formula, space group, case, measured, theory, remark, result
Eu3SiO5, "P4/ncc, tetragonal", -, -, DFT (r2SCAN), -, theoretical band gap 0.4 eV
ScTa2C2, "R-3m, rhombohedral", -, -, DFT (r2SCAN), -, E_form -0.7 eV per atom
Ag2PtCl6, "P-31m, trigonal", -, -, hybrid DFT (HSE06), -, theoretical smallest direct gap 2.18 eV
Nb2Be3, Fdd2, -, -, r²SCAN with spin-orbit coupling, -, average band spin splitting at the Fermi energy calculated with r2SCAN 16 meV
BaTiB2O6, "Pmn2_1, orthorhombic", -, -, DFT (r2SCAN), -, theoretical band gap 4.0 eV
LaGaGeI, "R-3m, rhombohedral", -, -, hybrid DFT (HSE06), -, theoretical band gap 0.9 eV
LiGaPo2, "I-42d, tetragonal", -, -, r²SCAN+rVV10, -, E_form -0.5 eV per atom
Ca3PdPt2Cd3, "P-62m, hexagonal", -, -, DFT (r2SCAN), -, ρ_calc 8.00 g cm⁻³; formation energy ΔE_cp relative to the most competing phases -12 meV/atom; cohesive energy E_c 3.52 eV per atom; N(E_F) 0.34 per eV per atom
sulvanite Cu3NbS4, P-43m, -, -, r²SCAN+rVV10, -, hole effective mass in the heaviest direction 0.95 m_0; splitting between the top two valence bands at the VBM 0.00 eV; minimum energy separation to the next conduction band for states near the CBM 0.53 eV; min[E_VB1(k) − E_VB2(k)] for the top two valence bands near the VBM 0.00 eV
ScInBr6, "R3, rhombohedral", -, -, an optimally tuned hybrid with spin-orbit coupling, -, theoretical band gap 4.9 eV
Cr2AlB2 MAB phase, -, -, -, DFT (r2SCAN), -, solar absorption efficiency of a flat surface 48 %; plasmonic quality factor −ε_1/ε_2 at 633 nm 0.00; spectral reflectance at 633 nm 55 %; ΔR between polarizations at 633 nm 14 points; ratio of the second-largest to the largest principal plasma energy 0.53
BaAlSn, P-6m2, -, -, linear response in PBEsol, -, dimensionless e-ph coupling constant 0.80
Y3Th12P16, "Im-3m, cubic", -, -, DFT (r2SCAN), -, magnetic moment 0.0 Bohr magnetons per atom
Mg2AlC, "R-3m, rhombohedral", nonmagnetic calculation, -, r²SCAN+rVV10, -, ρ_calc 2.26 g cm⁻³; cohesive energy E_c 3.85 eV per atom; N(E_F) 0.161 per eV per atom
Na3TbCl6, "R3, rhombohedral", -, -, hybrid DFT (HSE06), 4f levels left out, theoretical smallest direct gap 6.87 eV
CaCuSbAs, "P4/nmm, tetragonal", -, -, DFT-PBEsol, -, cell volume per atom 21 Å³ per atom
BaH2SI2, "Pnma, orthorhombic", -, -, r²SCAN+rVV10, -, shear modulus 8 GPa; modulus of elasticity in tension 21 GPa
Sr2ScVO6, "C2/m, monoclinic", -, -, DFT (r2SCAN), -, ρ_calc 5.00 g cm⁻³; formation energy ΔE_cp relative to the most competing phases 63 meV/atom; cohesive energy E_c 6.18 eV per atom
Rb2C6H, "R-3m, rhombohedral", -, -, r²SCAN+rVV10, -, magnetic moment 0.0 Bohr magnetons per atom
Cs2PbGeBr6, "P2_1/m, monoclinic", -, -, DFT (r2SCAN), -, clamped-ion permittivity ε_∞ computed with the r2SCAN functional 3.60
GeO2, I-42d, -, -, DFT (r2SCAN), -, DOS effective mass of electrons m_de 0.49 m_0; m*_e along the lightest axis 0.461 m_0; heaviest principal electron mass 0.516 m_0; minimum same-k energy spacing from the lowest conduction band to the next near the conduction band minimum 4.51 eV; density of states effective mass of holes m_dh 13.864 m_0; m_h* along the lightest direction 4.508 m_0
Tl2Mn2O7, "Fd-3m, cubic", -, saturation moment per atom = 0.498 μB (pyrochlore), hybrid DFT (HSE06), -, magnetic moment 0.5 Bohr magnetons per atom
RbMo2SbO8, Cc, -, -, DFT (r2SCAN), -, clamped-ion permittivity ε_∞ computed with the r2SCAN functional 4.94
TlPbTeI, "Cmc2_1, orthorhombic", -, -, hybrid DFT (HSE06), -, theoretical band gap 1.7 eV
LiBe3AlS5, "Pna2_1, orthorhombic", -, -, DFT (r2SCAN), -, theoretical smallest direct gap 4.37 eV
Na2ZnTe2, "C2/m, monoclinic", -, -, r²SCAN+rVV10, -, E_form -0.8 eV per atom
K2YScO4, "P2/c, monoclinic", -, -, DFT (r2SCAN), -, E_form -3.0 eV per atom
NaBe2(BO3)F2, "Cc, monoclinic", "gap: HSE06, wavelength: 589, thickness: 500", -, "r²SCAN+rVV10 with independent particles and HSE06's gap, at long wavelengths", -, n(0) (IPA) 1.38; independent-particle birefringence Δn in the long-wavelength limit 0.039
SrIrN, P42/mmc, -, -, r²SCAN+D3, -, ρ_calc 8.88 g cm⁻³; N(E_F) 0.257 per eV per atom
K2MgH4, "I4/mmm, tetragonal", carriers: holes, -, "PBEsol, with HSE06's band energies", -, "hole mobility μ_h along the most favorable axis, calculated with full matrix elements 16 cm²/(V s); μ_p in the basal plane of a uniaxial (tetragonal, trigonal or hexagonal) crystal 16 cm²/(V s); μ_h along c (tetragonal, trigonal or hexagonal) 3 cm²/(V s); μ(m*_DOS/m_0)^(3/2) for holes 66 cm²/(V s); momentum relaxation time τ_m for holes 12 fs; abs(S) at n_h = 10¹⁸ cm⁻³ (same model) 690 uV/K"
ZnInGa3, "I4mm, tetragonal", -, -, anisotropic Eliashberg theory in r²SCAN, -, anisotropic Eliashberg T_c (r2SCAN) 4.4 K
AgI, P3m1, -, AgI (P63mc): band gap = 2.8 eV, hybrid DFT (HSE06), -, theoretical smallest direct gap 2.60 eV